SevenNet-0 (machine-learned potential) predicts that trigonal Ca2CoO2Se2Zn [P3m1] (remark: not the ground state) has a shear modulus (Hill average) of 24.65 GPa, a Young's modulus (Hill average) of 65.52 GPa, an elastic constant C11 of 100.9 GPa, an elastic constant C12 of 47.27 GPa, an elastic constant C13 of 48.07 GPa and an elastic constant C33 of 87.20 GPa.
PET-OMAD-S+D3(BJ) (machine-learned potential) predicts that rhombohedral As2In7Sb5 [R3m] (remark: without LO-TO splitting) has a top optical phonon of 216 cm-1.
MS2 gives tetragonal AgCuGeHgS4 [I-4] an energy of mixing from Cu2HgGeS4 and Ag2HgGeS4 in the I-42m structure of 0.760 meV/atom.
LDA gives rhombohedral As4Ga2In5N3 [R3m] a density of states within about 0.4 eV of the Fermi level of 0.152 states/eV per atom.
RS-DDH predicts that BeZn3S2Te2 [Amm2] has a calculated band gap of 2.12 eV.
r²SCAN predicts that tetragonal GeIr2PY [I4mm] has a resistivity from phonons at 300 K (in the basal plane) of 38.46 μΩ cm, a resistivity from phonons at 300 K (along c) of 15.16 μΩ cm, an electron-phonon coupling constant λ of 0.438 and an electrons' mean free path at 300 K of 7.699 nm.
HSEsol predicts that tetragonal AgAuTa2Zr2 [P4mm] has a volume of 18.7 Å³/atom.
r2SCAN+SOC gives InGa3P2Sb2 [P3m1] (+1.5% biaxial strain in the (0001) plane) a calculated band gap of 0.00 eV.
PBEsol gives triclinic AlGaIn2S4 [P1] a lowest optical phonon at the zone centre (negative if imaginary) of 14.70 cm⁻¹, a mean electronic relative permittivity of 9.524 and a long-wavelength refractive index (mean over directions) of 3.086.
In the lab, Ti2N (P42/mnm) shows a formation enthalpy of -397.4 kJ/mol (handbook value quoted as experimental). PET-OMat-S (machine-learned potential) gives Ti2N [Pmmn] an energy of formation of -1.28 eV/atom.
r²SCAN gives tetragonal AuGa2Zr [P4/mmm] a density of states within about 0.2 eV of the Fermi level of 0.342 states/eV per atom, a mean Fermi velocity of 6.755 10⁵ m/s, a Drude plasma energy (mean over directions) of 5.112 eV, a Drude plasma energy (in the basal plane) of 4.822 eV, a Drude plasma energy (along c) of 5.648 eV and a resistivity times mean free path, ρλ (mean over directions) of 14.72 10⁻¹⁶ Ω m².
r²SCAN gives tetragonal Al4As2PSb [P-42m] (uniaxial [110] strain of +2.4%, laterally clamped) a mean distance to the nearest neighbour of 2.470 Å, a shortest distance from Al to its first shell of neighbours of 2.428 Å and a longest distance from Al to its first shell of neighbours of 2.625 Å.